First-principles data

| formula | symmetry | case | method | remark | result | observed |
|---|---|---|---|---|---|---|
| B33 NiZr | Cmcm, orthorhombic | (001) surface, 6.1-Å-thick slab | r2SCAN | - | DOS within ~0.2 eV of E<sub>F</sub> 1.015 states/eV per atom | - |
| rhombohedral RuMgN<sub>2</sub> | R3m, rhombohedral | (11-20) surface, 4.9-Å-thick slab | PBE | - | surface formation energy 0.7 J/m² | - |
| GeBiSb3Se7 | P3m1 | - | r2SCAN+rVV10 | - | lattice parameter a 4.039 Å; lattice constant c 22.61 Å | - |
| α-cristobalite SiO<sub>2</sub> | P4<sub>1</sub>2<sub>1</sub>2, tetragonal | (001) surface, 7.1-Å-thick slab | HSE06@PBE | - | computed band gap 5.4 eV | bulk SiO2 (amorphous): band gap 9.1 eV |
| Mg4CdO5 | I4/m | Cu substituting for Cd, 1 in 4 | PBEsol+U | - | total magnetization of the cell 1 μB; maximum local spin moment 0.720 μB | - |
| rhombohedral HgCdPCl | R3m, rhombohedral | - | PBE+D3(BJ) | - | heat of formation -0.3 eV/atom | - |
| orthorhombic Ga<sub>4</sub>In<sub>2</sub>PAs<sub>5</sub> | Pmm2, orthorhombic | neutral As vacancy (V<sub>As</sub>) (site 1 of 3), 24 atoms per supercell | PBE | doubtful | total magnetization of the cell 0.262 μB; maximum local spin moment 0.022 μB | - |
| triclinic La<sub>8</sub>O<sub>4</sub>Se<sub>7</sub>S | P1, triclinic | - | MACE-MPA-0 (machine-learned potential) | - | polycrystalline transverse sound velocity 2.187 km s⁻¹; Debye temperature from elastic constants 251.0 K | - |
| β-MoGe<sub>2</sub> | - | (110) surface, 4.7-Å-thick slab | PBE | - | DOS within ~0.2 eV of E<sub>F</sub> 1.042 states/eV per atom | - |
| Sc2CSe | R-3m | (11-20) surface, 5.3 Å film | PBEsol | - | DOS within ~0.2 eV of E<sub>F</sub> 0.409 states/eV per atom | - |
| β-MnNi | - | neutral Mn vacancy (V<sub>Mn</sub>), supercell size: 32 atoms, chemical potential limit: Ni-rich | PBE | - | defect formation enthalpy ΔH<sub>f</sub> 1.4 eV | - |
| rhombohedral TiCs<sub>2</sub>Cl<sub>3</sub>Br<sub>3</sub> | R3m, rhombohedral | - | r2SCAN+rVV10 | - | effective mass of electrons 2.47 m_e | - |
| trigonal ZnCdMgO<sub>3</sub> | P3m1, trigonal | Cl-for-O substitution (Cl<sub>O</sub>) (site 5 of 6), 1 of 18 replaced | r2SCAN+D3(BJ) | - | computed largest energy gap near the Fermi level 0.534 eV; computed E<sub>gap</sub> (HOMO-LUMO) 0.000 eV | - |
| GeSiO4 | P-421m | (100) surface, 8.7 Å film | PBE+D3(BJ) | - | ionization potential 8.4 eV | - |
| monoclinic MgSiO<sub>3</sub> | C2/m, monoclinic | - | PBE | - | bulk modulus K 160 GPa | MgSiO3 (low-pressure clinoenstatite): bulk modulus 108.5 GPa (300 K, isothermal) |
| rhombohedral Ge<sub>2</sub>SiC | R3m, rhombohedral | (11-20) surface, 5.3-Å-thick slab | SevenNet-l3i5 (machine-learned potential) | - | surface formation energy 0.6 J/m² | - |
| trigonal Zr<sub>2</sub>HfS<sub>6</sub> | P-3m1, trigonal | (11-20) surface, 7.0-Å-thick slab | PBEsol | - | surface formation energy 0.4 J/m² | - |
| w-BN | - | (11-20) surface, 3.8-Å-thick slab | PBE | - | ionization potential 6.2 eV | - |
| monoclinic Hf<sub>2</sub>SSe<sub>2</sub>Te | Pm, monoclinic | nanosheet, 2-layer stack | rev-vdW-DF2 | doubtful | E<sub>vac</sub> − E<sub>F</sub> 5.0 eV | - |
| orthorhombic AuKS | Cmcm, orthorhombic | Bi-for-S substitution (Bi<sub>S</sub>), 1 of 8 replaced | PBEsol | - | total magnetization of the cell 1 μB; maximum local spin moment 0.177 μB | - |
| pyrite-type Bi<sub>2</sub>Pt | - | - | PBEsol | - | cell volume per atom 25 Å³ per atom | volume 25.09 Å³/atom (diffraction) |
| monoclinic ordered PtS<sub>0.25</sub>Se<sub>1.75</sub> | Pm, monoclinic | - | r2SCAN+rVV10 | - | lattice parameter a 5.285 Å; lattice parameter b 7.418 Å; lattice constant c 6.425 Å; cell angle beta (conventional cell) 90.04 deg | - |
| GaAlB2N4 | P3m1 | (11-20) surface, 7.2 Å film | LDA | - | surface formation energy 1.1 J/m² | - |
| orthorhombic Zr<sub>2</sub>HfN<sub>3</sub> | Immm, orthorhombic | O-for-N substitution (O<sub>N</sub>) (site 1 of 2), doped with 6.67% oxygen | rSCAN | - | DOS within ~0.4 eV of E<sub>F</sub> 0.321 states/eV per atom | - |